Calculated properties

## CoFeAs (F$\bar{4}$3m, #216)
GGA-PBEsol results
remark: without LO-TO splitting
maximum zone-center phonon frequency (no LO-TO splitting): 303 1/cm

## LiTiCoSn (F$\bar{4}$3m, #216)
PET-OMat-S (machine-learned potential) results
remark: without LO-TO splitting
maximum zone-center phonon frequency (no LO-TO splitting): 434 1/cm

## MgCd2Zn2O5 (I-4m2)
MACE-MPA-0 (machine-learned potential) results
remark: without LO-TO splitting
maximum zone-center phonon frequency (no LO-TO splitting): 519 1/cm

## Cs$_2$Eu$_2$PAs (P4mm, #99)
MACE-MPA-0 (machine-learned potential) results
remark: without LO-TO splitting
maximum zone-center phonon frequency (no LO-TO splitting): 190 1/cm

## Cd$_2$HgSSe$_2$ (Cmc2$_1$, #36)
Stillinger-Weber (force field) results
remark: without LO-TO splitting
maximum zone-center phonon frequency (no LO-TO splitting): 350 1/cm

## Cd$_2$SnS$_3$ (P$\bar{3}$m1, #164)
MACE-MPA-0 (machine-learned potential) results
remark: without LO-TO splitting
maximum zone-center phonon frequency (no LO-TO splitting): 243 1/cm

## Cd4S3Te (Pm)
GGA-PBEsol results
remark: without LO-TO splitting
maximum zone-center phonon frequency (no LO-TO splitting): 283 1/cm

## UV$_2$ (Fd$\bar{3}$m, #227), uniaxial ε_[001] = +4.5%, ε$_⊥$ = 0
MACE-MPA-0 (machine-learned potential) results
remark: without LO-TO splitting
maximum zone-center phonon frequency (no LO-TO splitting): 206 1/cm

## MgCd$_3$Zn$_2$Te$_6$ (P3m1, #156)
GGA-PBEsol results
remark: without LO-TO splitting
maximum zone-center phonon frequency (no LO-TO splitting): 274 1/cm

## GaAlSe2 (P-6m2)
LDA results
remark: without LO-TO splitting
maximum zone-center phonon frequency (no LO-TO splitting): 458 1/cm

## PtTi$_7$ (Fm$\bar{3}$m, #225)
EAM (force field) results
remark: without LO-TO splitting
maximum zone-center phonon frequency (no LO-TO splitting): 302 1/cm

## CsY$_2$TlTe$_4$ (P$\bar{6}$m2, #187)
PET-MAD-S 1.6 (machine-learned potential) results
remark: without LO-TO splitting
maximum zone-center phonon frequency (no LO-TO splitting): 193 1/cm

## Ru$_2$Ge (P6$_3$/mmc, #194)
PET-OMat-S (machine-learned potential) results
remark: without LO-TO splitting
maximum zone-center phonon frequency (no LO-TO splitting): 249 1/cm

## Nb3Mn2Ag (P4/mmm)
r²SCAN results
remark: without LO-TO splitting
maximum zone-center phonon frequency (no LO-TO splitting): 287 1/cm

## Mg$_2$Hg$_3$SSe$_4$ (R3m, #160)
PET-OMat-S (machine-learned potential) results
remark: without LO-TO splitting
maximum zone-center phonon frequency (no LO-TO splitting): 291 1/cm

## TaNb$_2$Ru$_8$Co (Cm, #8)
MACE-MPA-0 (machine-learned potential) results
remark: without LO-TO splitting
maximum zone-center phonon frequency (no LO-TO splitting): 201 1/cm

## Pb3Fe2O4Cl2 (I4/mmm)
GGA-PBEsol results
remark: without LO-TO splitting
maximum zone-center phonon frequency (no LO-TO splitting): 488 1/cm

## CsBi$_2$NbSe$_6$ (C2/m, #12)
SevenNet-l3i5 (machine-learned potential) results
remark: doubtful: it relaxed to a cell whose proportions differ from the given one's by over 8%; without LO-TO splitting
maximum zone-center phonon frequency (no LO-TO splitting): 285 1/cm

## C$_{14}$H$_{16}$Ag$_2$N$_6$O$_8$ (P$\bar{1}$, #2), P = 2 GPa
HSE06+D3(BJ) results
remark: without LO-TO splitting
maximum zone-center phonon frequency (no LO-TO splitting): 3270 1/cm

## CsKCd$_2$As$_2$ (P3m1, #156)
PET-OMat-S+D3(BJ) (machine-learned potential) results
remark: without LO-TO splitting
maximum zone-center phonon frequency (no LO-TO splitting): 182 1/cm

## Ti$_2$Ru$_2$CoCuAl$_2$ (P$\bar{4}$m2, #115)
GGA-PBEsol results
remark: without LO-TO splitting
maximum zone-center phonon frequency (no LO-TO splitting): 369 1/cm

## Pd5Ag4 (C2/m)
PET-OMAD-S (machine-learned potential) results
remark: without LO-TO splitting
maximum zone-center phonon frequency (no LO-TO splitting): 196 1/cm

## PdFe$_4$Co$_4$Ni (P4mm, #99)
SevenNet-l3i5 (machine-learned potential) results
remark: without LO-TO splitting
maximum zone-center phonon frequency (no LO-TO splitting): 329 1/cm

## Ru$_4$O$_5$ (Cmcm, #63)
GGA-PBEsol results
remark: without LO-TO splitting
maximum zone-center phonon frequency (no LO-TO splitting): 609 1/cm

## PtRh3Al (Imm2)
r²SCAN results
remark: without LO-TO splitting
maximum zone-center phonon frequency (no LO-TO splitting): 268 1/cm

## Ta5Co4Mo (P4/mmm)
PET-OMat-S (machine-learned potential) results
remark: without LO-TO splitting
maximum zone-center phonon frequency (no LO-TO splitting): 229 1/cm

## Ta8GaP3 (P422)
SevenNet-l3i5 (machine-learned potential) results
remark: without LO-TO splitting
maximum zone-center phonon frequency (no LO-TO splitting): 372 1/cm

## BaZrSnO5 (C2/c)
MACE-MPA-0 (machine-learned potential) results
remark: without LO-TO splitting
maximum zone-center phonon frequency (no LO-TO splitting): 737 1/cm

## Mg$_3$BeN$_2$O (P4/mmm, #123)
MACE-MPA-0 (machine-learned potential) results
remark: without LO-TO splitting
maximum zone-center phonon frequency (no LO-TO splitting): 1231 1/cm

## C$_{52}$H$_{46}$O$_4$ (P$\bar{1}$, #2), P = 3 GPa
PET-MAD-S 1.6+D3(BJ) (machine-learned potential) results
remark: without LO-TO splitting
maximum zone-center phonon frequency (no LO-TO splitting): 3265 1/cm

## Ta$_4$W$_5$ (I4/mmm, #139)
GGA-PBEsol results
remark: without LO-TO splitting
maximum zone-center phonon frequency (no LO-TO splitting): 201 1/cm

## cinnabar-type HgSe (P3$_2$21, #154), P = 0.5 GPa
rev-vdW-DF2 results
remark: without LO-TO splitting
maximum zone-center phonon frequency (no LO-TO splitting): 203 1/cm
measured: HgSe (F-43m) at ambient pressure: highest zone-centre phonon 132 cm⁻¹ (far-infrared reflectivity)